DFT results

Formula & Space group & Case & Functional & Remark & Result & experimental value \\
\hline
rhombohedral Fe3RuTe8 & R-3 & temperature: 300 & Boltzmann equation in PET-MAD, on a structure that the potential relaxed and DFT didn't & - & coherence fraction κC/κL at 300 K (MLIP, BTE) 2 %; fraction of the scattering of heat-carrying phonons arising from four-phonon (4ph) processes at 300 K in a Boltzmann transport calculation with a machine learning interatomic potential (MLIP) 3 %; phonon mean free path at 50% cumulative lattice thermal conductivity at 300 K (BTE, machine-learning potential) 72.2 nm; lattice thermal conductivity κa at 300 K (Boltzmann transport, ML potential) 9.85 W/(m·K); κ_lat along the b axis at 300 K from the phonon Boltzmann equation with a machine-learned potential 9.85 W/(m·K); lattice thermal conductivity κL in the c direction at 300 K from the phonon BTE with a machine learning interatomic potential 9.73 W/(m·K) & - \\
trigonal TcRh2 & P-3m1 & - & r2SCAN meta-GGA & - & density 12.13 g cm⁻³; energy above the convex hull of competing phases 84 meV atom⁻¹; crystal binding energy relative to isolated atoms 5.80 eV atom⁻¹; D(EF) 0.94 per eV per atom & - \\
BeP2O6 & I41/a & - & r²SCAN+rVV10 & - & density 2.20 g cm⁻³; energy above the convex hull of competing phases 44 meV atom⁻¹; crystal binding energy relative to isolated atoms 5.61 eV atom⁻¹ & - \\
monoclinic mercurous sulfate (Hg2SO4) & P2/c & - & r2SCAN meta-GGA & with a line 83% as strong at 182 cm⁻¹ & wavenumber of the most intense Raman band in the 120–400 cm⁻¹ region 138 cm^-1 & - \\
hexagonal LuRhSn & P-62m & - & r2SCAN meta-GGA & - & ΔEf -0.92 eV atom⁻¹ & - \\
KPd3HgSe2 & R-3m & - & DFT (PBEsol) & - & phonon-limited resistivity along the most conductive direction at 300 K 7.25 μΩ cm; resistivity anisotropy ρ_max/ρ_min 28.60; electrical resistivity of a square nanowire 8 nm wide at 300 K 16.3 μΩ cm & - \\
tetragonal SmCo2Ge2 & I4/mmm & - & r2SCAN meta-GGA & - & atomic volume 16.3 Å³/atom & - \\
Pd3In & P4/mmm & - & phonons alone in r²SCAN, at 300 K & - & mean free path of conduction electrons at 300 K with the r2SCAN meta-GGA 17.1 nm & - \\
tetragonal Sn2OS & P4/nmm & - & optB86b-vdW & - & total magnetic moment per atom 0.00 μB per atom & - \\
rhombohedral Sc3Al2C2O2N & R-3m & - & r2SCAN meta-GGA & - & atomic volume 11.6 Å³/atom & - \\
monoclinic CaMn5As4 & C2/m & - & r2SCAN meta-GGA & - & electron density-of-states effective mass 1.58 m₀; lightest principal electron mass 0.50 m₀; largest principal value of the conduction-band effective mass tensor 2.36 m₀; energy of the next band above the CBM at the same k-point, relative to the CBM 0.05 eV; m*_DOS,h 0.59 m₀; hole effective mass in the lightest direction 0.23 m₀ & - \\
tetragonal Li5SrPt & P4/mmm & - & r2SCAN meta-GGA & - & density 3.44 g cm⁻³; energy above the convex hull of competing phases 103 meV atom⁻¹; crystal binding energy relative to isolated atoms 2.39 eV atom⁻¹; D(EF) 0.39 per eV per atom & - \\
hexagonal CaAuP & P6_3/mmc & - & r2SCAN meta-GGA & - & total magnetic moment per atom 0.00 μB per atom & - \\
K5AuO2I2 & Pbam & - & r2SCAN meta-GGA & - & atomic volume 27.9 Å³/atom & volume = 27.84 Å³/atom (diffraction) \\
trigonal Ca3Rh2H9 & P-3m1 & - & DFT (PBEsol) & - & atomic volume 9.9 Å³/atom & - \\
monoclinic LiGaAs2O7 & C2 & - & HSE06 hybrid DFT & - & ΔEf -1.59 eV atom⁻¹ & - \\